First-principles data

r2SCAN+rVV10 predicts that CsCdAuS2 (Cmme) has an energy required to separate the solid into free neutral atoms of 3.29 eV per atom.

optB86b-vdW predicts that perovskite potassium cobalt fluoride has an a of 4.060 Å. In experiments on it, a = 4.071 Å (cubic perovskite, X-ray diffraction).

r2SCAN+D3 predicts that celestine (strontium sulfate) (Pnma) has an a of 8.325 Å, a unit cell dimension b of 5.318 Å and a cell length c of 6.851 Å. Experimentally, it has a = 8.354, b = 5.346, c = 6.867 Å (diffraction, on the paper's own axes).

SCAN gives Na2Ti2Sb2O (I4/mmm) a local spin moment on Ti of 0.54 μB.

BEEF-vdW gives niobium pentabromide (NbBr5) (P-1) a volume of 36.7 Å^3/atom. Experimentally, it has a volume of 30.28 Å³/atom (215 K, diffraction).

r2SCAN+D4 gives Ti2GeC MAX phase an a of 3.076 Å and a cell length c of 12.883 Å. Experiment gives Ti2GeC (P63/mmc) a = 3.078, c = 12.934 Å (298 K).

vdW-DF3-opt2 predicts that EuZn2P2 (P-3m1) has a local spin moment on Eu of 6.70 μB.

DFT-HSE06 predicts that defect chalcopyrite ZnGa2Se4 (I-4) (on the r2SCAN structure) has a calculated smallest valence-to-conduction band separation at the same k-point of 2.52 eV. Experimentally, it has a band gap of 2.2 eV (defect chalcopyrite, 298 K, approximate).